Calculated properties

Within DFT (PBEsol), a two-dimensional (2D) nanosheet of GeSe (uniaxial ε = +1.2% along the shortest lattice translation) is found to have a VBM depth below vacuum of 4.37 eV.
HfF2I2 [Cmmm, No. 65] (under uniaxial strain of +1.6% in the [100] direction) was studied in SevenNet-l3i5+D3(BJ) (machine-learned potential), where its atomic volume equals 31.6 Å^3/atom.
Within DFT (PBEsol), K2TaNbO6 [Fm-3m] is found to have a formation energy per atom of -2.68 eV per atom.
Within LDA (VWN), AgCu2Sn [F-43m, No. 216] is found to have a mean density of states in a window of roughly ±0.2 eV centred on EF of 0.230 states/eV per atom and an average vF of 11.33 10⁵ m/s.
SnGeO4 [Cmmm] (+2% biaxial strain in the (001) plane, other dimensions held) was studied in PET-OMat-S (machine-learned potential), where its lowest Γ-point phonon frequency excluding acoustic modes (imaginary reported as negative) equals 108.2 cm^-1.
ZnSiS3 [R3c, No. 161] (under uniaxial strain of +2% in the [0001] direction) was studied in PBE+D3, where its calculated smallest valence-to-conduction band gap at the same k-point equals 0.311 eV.
Fe2Co3Ga [P4/mmm] (-3% biaxial strain in the (100) plane) was studied in PET-OMat-S (machine-learned potential), where its atomic volume equals 11.5 Å^3/atom.
Within PET-OMat-S (machine-learned potential), Si7C [P-43m, No. 215] is found to have an atomic volume of 17.5 Å^3/atom.
Experimentally, BaTiO3 (phase not stated) has an electron mass of 10 m_e (smallest effective mass, slightly oxygen-deficient). Within rSCAN, cubic BaTiO3 is found to have an electron band mass of 0.62 m_e.
LaIn3 [Pm-3m, No. 221] was studied in DFT (PBEsol), where its mean density of states in a window of roughly ±0.2 eV centred on EF equals 0.537 states/eV per atom and its average vF equals 5.827 10⁵ m/s.
Sr2RuSnO6 [C2/m, No. 12] was studied in RPBE (remark: doubtful: it includes the strain energy of another functional's geometry), where its formation energy per atom equals -1.76 eV per atom.
LiFeHf2O6 [R3, No. 146] was studied in PET-OMat-S (machine-learned potential) (remark: without LO-TO splitting), where its ω_max(Γ) equals 690 cm^-1.
Within rVV10, ZrWN2 [P-6, No. 174] (biaxially strained by -3% in the (0001) plane) is found to have a mean density of states in a window of roughly ±0.4 eV centred on EF of 0.156 states/eV per atom.
Cu2SSe [P3m1, No. 156] (biaxially strained by -1.5% in the (0001) plane) was studied in BLYP, where its mean density of states in a window of roughly ±0.4 eV centred on EF equals 0.382 states/eV per atom, its strain energy Es equals 3.606 meV/atom and its average in-plane stress (tensile positive) equals -1.904 GPa.
Within DFT (r2SCAN), Mg6SeTe5 [Cmmm, No. 65] (biaxially strained by +0.8% in the (001) plane) (remark: without LO-TO splitting) is found to have an ω_max(Γ) of 209 cm^-1.
Al4TeSe2S [P3m1, No. 156] (biaxially strained by -1.5% in the (0001) plane) was studied in PBE+D3(BJ), where its strain energy Es equals 4.107 meV/atom and its average in-plane stress (tensile positive) equals -1.742 GPa.
Within DFT (PBEsol), CsAg2SbTe4 [I-42m, No. 121] (remark: doubtful) is found to have a mean density of states in a window of roughly ±0.2 eV centred on EF of 0.099 states/eV per atom.
Within DFT (PBE), HgBiO2 [P4mm, No. 99] (8 GPa) is found to have a mean density of states in a window of roughly ±0.2 eV centred on EF of 0.901 states/eV per atom and an average vF of 1.808 10⁵ m/s.
Na2TaNbO6 [Pmm2, No. 25] (3 GPa) was studied in DFT (r2SCAN), where its largest O–ligand distance in the first coordination shell equals 2.076 Å and its relative change in volume ΔV/V0 equals -1.709 %.
CoTi [Pm-3m] was studied in DFT (PBEsol), where its mean density of states in a window of roughly ±0.2 eV centred on EF equals 1.115 states/eV per atom, its average vF equals 3.264 10⁵ m/s, its spin polarization ratio near the Fermi energy equals 10.46 % and its largest local spin magnetic moment μ_spin equals 0.673 μB.
Se [Pm-3m] was studied in DFT-LDA (remark: doubtful: it includes the strain energy of another functional's geometry), where its E − E(P3221) equals 28.55 meV/atom.
In the lab, MgB2 (P6/mmm) shows a volume of 9.68 Å³/atom (diffraction). Within PBE+D4, hexagonal MgB2 is found to have an atomic volume of 9.4 Å^3/atom.
Within DFT-LDA, ScBP2 [P-3m1] is found to have a mean density of states in a window of roughly ±0.2 eV centred on EF of 0.474 states/eV per atom.
GeSb4Te4 [P-3m1] was studied in rev-vdW-DF2, where its calculated band gap equals 0.00 eV.